Calculations on BaAlSiF (P4/nmm) with DFT-PBEsol (remark: without LO-TO splitting) yield a top zone-centre optical mode of 377 cm⁻¹.
Experimentally, bulk LaBS3 (Pna21) has a band gap of 2.9 eV (powder, diffuse reflectance). With DFT-HSE06, we obtain for LaBS3(100) surface (P21/m) (20.1 Å slab) a calculated minimum vertical band gap of 2.509 eV.
With DFT-r2SCAN, we obtain for the barium gallium oxide Ba3GaO5 (I4/mcm) a density of states within about 0.4 eV of the Fermi energy of 1.035 states/eV per atom.
With DFT-HSE06, we obtain for intermetallic Pt4NiAg(101) surface (P4/mmm) (8.0 Å slab) a magnetic moment per atom of 0.39 Bohr magnetons per atom.
Calculations on Heusler FeCo2Ge (Fm-3m) with DFT (LDA) yield a density of states within about 0.4 eV of the Fermi energy of 1.285 states/eV per atom and a maximum spin magnetic moment on a single atom of 2.661 Bohr magnetons.
With MS-PBEl, we obtain for a N_i^{0} center in scandium hafnium telluride ScHf3Te8 (C2/m) (supercell size: 24 atoms) a density of states within about 0.4 eV of the Fermi energy of 0.360 states/eV per atom.
With PBEsol+DMFT, we obtain for a Na_Mo center in WC-type MoC (sublattice concentration 1/18) a highest long-lived on-site d-electron moment in the paramagnetic (PM) phase of 0.091 Bohr magnetons and a maximum short-time (τ = 0) d-shell moment of 1.719 Bohr magnetons.
Calculations on the scandium gallium nitride Sc6GaN7 (I4/mmm) with DFT-HSE06 yield a ΔHf of -1.79 eV per atom.